{"formula": "L12 ScGa3", "sg": "Pm-3m, #221", "case": "-0.75% biaxial strain parallel to (111)", "xc": "PET-OMAD-S (machine-learned potential)", "volume [Å³ per atom]": 16.4, "lab value": "unstrained ScGa3 (Pm-3m): volume = 17.17 Å³/atom (diffraction)"}
{"formula": "tetragonal lithium cyanamide (Li2CN2)", "sg": "I4/mmm, #139", "xc": "PET-OMat-S (machine-learned potential)", "volume [Å³ per atom]": 11.9, "lab value": "volume = 11.78 Å³/atom (diffraction)"}